HLE16 predicts that tetragonal HgZn4STe4 in #82 has an electron band mass of 0.15 m₀.
SCAN+rVV10 predicts that monoclinic Mg2Nb2O7 in #12 has a reciprocal of the direction-averaged inverse hole effective mass of 1.521 m₀.
rVV10 gives trigonal W2TiMoTe8 in #156 a computed band gap of 0.00 eV.
PBEsol+DMFT predicts that hexagonal tricobalt nitride (Co3N) in #182 has a max. long-lived d moment (PM state) of 0.519 μ_B, a maximum instantaneous local moment of a d shell of 1.554 μ_B and a quasiparticle mass renormalization of 2.070.
PBEsol+DMFT gives monoclinic FeNi2Te4 in #12 (biaxial ε∥ = +2%, (001) plane) a computed band gap of 0.00 eV.
TPSS gives MgSnPSb in I212121 a computed band gap of 0.57 eV.
PBEsol gives orthorhombic Zr2MoN in #71 a heat of formation of -0.75 eV/atom.
PET-OMat-S (machine-learned potential) predicts that trigonal Mg2ZnO3 in #156 (at a pressure of 6 GPa) has an atomic volume of 11.7 Å³ per atom.
r2SCAN predicts that monoclinic Ag2HSeI in #11 (remark: without LO-TO splitting) has an ω_max(Γ) of 2344 cm-1.
PBEsol predicts that Mg2Hg2SeTe3 in P3m1 has a Hill-averaged shear modulus GH of 11.74 GPa, a VRH-averaged elastic modulus E of 32.10 GPa, a c11 of 57.11 GPa, a c12 of 34.57 GPa, a c13 of 28.09 GPa and a c33 of 65.53 GPa.
PBEsol gives orthorhombic HfNb3CN3 in #38 a bulk modulus of 303 GPa.
MACE-MPA-0 (machine-learned potential) predicts that MoRu2 in Cmcm has a minimum optical phonon frequency ω_min at the Γ point (imaginary modes negative) of 104.2 cm-1.
PBEsol predicts that monoclinic CdZn5S4Te2 in #8 has an atomic volume of 22.8 Å³ per atom.
HSE06 gives hexagonal Sc3O in #182 (remark: doubtful: it includes the strain energy of another functional's geometry) a heat of formation of -1.50 eV/atom.
In experiments on unstrained CsPbCO3F (P-6m2), the volume is 18.35 Å³/atom (293 K, diffraction). PBEsol+SOC predicts that hexagonal CsPbCO3F in #187 (biaxial ε∥ = +1%, (0001) plane) has an atomic volume of 18.0 Å³ per atom.
PBEsol predicts that RuTiCN in Amm2 has a minimum optical phonon frequency ω_min at the Γ point (imaginary modes negative) of 113.3 cm-1.
PBEsol predicts that trigonal Nb3VGa2C2 in #156 (remark: without LO-TO splitting) has an ω_max(Γ) of 668 cm-1.
As measured, unstrained SiC (cubic, F-43m) has a smallest direct gap of 6.0 eV (300 K). WC predicts that 4H-silicon carbide (biaxial ε∥ = -1.5%, (11-20) plane) has a computed smallest valence-to-conduction band gap at the same k-point of 3.276 eV.
r2SCAN50 predicts that Ca4AsTe2Cl in I4/mmm (on the lattice of Ca4SbTe2Cl) has a computed band gap of 4.64 eV.
HSE06 predicts that tetragonal Y2HfNbSi2 in #115 (at the lattice parameters of Y2TaNbSi2) has a density of electronic states g(E) within roughly 0.2 eV on either side of the Fermi level of 0.609 states/eV per atom.
r2SCAN predicts that rhombohedral CdBe3Se3Te in #160 has an atomic volume of 21.3 Å³ per atom.
PBEsol predicts that tetragonal MgZnSSe in #115 (+3% biaxial strain in (001), no Poisson relaxation) has a minimum optical phonon frequency ω_min at the Γ point (imaginary modes negative) of 56.35 cm-1, a mean electronic dielectric constant ε∞ of 5.560, a polarization-averaged long-wavelength refractive index of 2.358 and a refractive index difference ne − no of -0.053.
LDA gives NiAs-type scandium monotelluride (-2% [1-100] uniaxial strain) (remark: doubtful) a strain energy of 2.383 meV per atom.
r2SCAN+rVV10 predicts that Ta2WSnSe8 in P3m1 has an atomic volume of 22.7 Å³ per atom.
TPSS predicts that cubic MgZrPdAg in #216 has a density of electronic states g(E) within roughly 0.2 eV on either side of the Fermi level of 0.795 states/eV per atom and an average electron speed at the Fermi level of 3.916 10⁵ m/s.
HSE06 predicts that LuCuGe in P63/mmc has a heat of formation of -0.72 eV/atom.
PBEsol predicts that tetragonal RbCsCaH4 in #107 has an atomic volume of 21.5 Å³ per atom.
r2SCAN gives trigonal ZrWS2Te2 in #156 (at a pressure of 2 GPa) a density of electronic states g(E) within roughly 0.2 eV on either side of the Fermi level of 0.329 states/eV per atom.
rev-vdW-DF2 gives monoclinic CuAl in #10 a density of electronic states g(E) within roughly 0.2 eV on either side of the Fermi level of 0.326 states/eV per atom.
LDA predicts that cubic Mg2Sc6O in #225 has a density of electronic states g(E) within roughly 0.2 eV on either side of the Fermi level of 1.065 states/eV per atom, a Hill-averaged shear modulus GH of 45.29 GPa, a VRH-averaged elastic modulus E of 112.1 GPa, a c11 of 110.7 GPa, a c12 of 51.46 GPa and a c44 of 60.20 GPa.
PBEsol gives tetragonal RbMgH2F in #123 an atomic volume of 13.4 Å³ per atom.
SevenNet-0 (machine-learned potential) gives trigonal RbCdBiF6 in #149 an atomic volume of 21.8 Å³ per atom.